Simulation summary

Compound, Symmetry, System, Method, Remark, Result, experiment
hexagonal Lu2Ni2I, "P63/mmc, no. 194", -, DFT (r2SCAN), -, E_f -0.7 eV per atom, -
triclinic Hf2SnV5S12, "P-1, no. 2", -, hybrid DFT (HSE06), -, theoretical minimum vertical gap between the valence and conduction bands 1.09 eV, -
orthorhombic Zr5In7Ga5Sn3, "F222, no. 22", -, DFT (LDA), -, shear modulus 68 GPa; Young's modulus E 168 GPa, -
ZnMoN2, P63/mmc, -, hybrid DFT (HSE06), -, theoretical minimum vertical gap between the valence and conduction bands 2.28 eV; bandgap calculated with spin–orbit coupling (SOC) 1.25 eV, -
monoclinic LiLa3Ta2O8F4, "C2/c, no. 15", -, hybrid DFT (HSE06), -, theoretical bandgap energy 6.1 eV, -
orthorhombic Mo2C, "Pnnm, no. 58", -, DFT (r2SCAN), -, compression modulus 307 GPa, Mo2C (Pbcn): bulk modulus = 307 GPa (by high-pressure x-ray diffraction)
cubic PaIrSn (110), "F-43m, no. 216", -, DFT (r2SCAN), -, E_surf 1.4 J/m2, -
monoclinic CaMo2SiO4(PO4)2, "C2/c, no. 15", -, rev-vdW-DF2, the magnetic order is undecided, highest magnetic moment on any atom 0.98 Bohr magnetons; spontaneous magnetization 0.19 T; magnitude of the spin polarisation P at the Fermi energy 100 %; energy by which FM order is favored over the best competing order 3 meV per magnetic atom, -
CsBiO2, C2/c, -, hybrid DFT (HSE06), -, theoretical minimum vertical gap between the valence and conduction bands 3.40 eV; bandgap calculated with spin–orbit coupling (SOC) 3.31 eV, -
MnGa3Nb11WO36, P1, -, r2SCANh, the magnetic order is undecided, highest magnetic moment on any atom 4.11 Bohr magnetons; spontaneous magnetization 0.10 T, -
chalcopyrite LiGaTe2, -, -, r2SCAN+rVV10, -, net spin moment 0.0 μ_B/atom, -
rhombohedral MgAl2TiO6, "R3, no. 146", -, r2SCAN+U, -, volume per atom 9 Å^3/atom, -
triclinic Tl3BiO3, "P-1, no. 2", -, r2SCAN+rVV10, -, shear modulus 10 GPa; Young's modulus E 26 GPa, -
triclinic Y2HgMn4Te4O24, "P1, no. 1", -, r2SCAN+U, -, shear modulus 55 GPa; Young's modulus E 143 GPa, -
TeO3, R-3c, (0001) surface, DFT (r2SCAN), -, E_surf 1.6 J/m2, -
InSbSe3, P21/m, -, r2SCAN+rVV10, -, ρ 5.91 g/cc; decomposition energy (negative if stable) 7 meV per atom; crystal binding energy relative to isolated atoms 3.19 eV per atom, "InSbSe3 (α, orthorhombic): density = 6.16 g/cm³"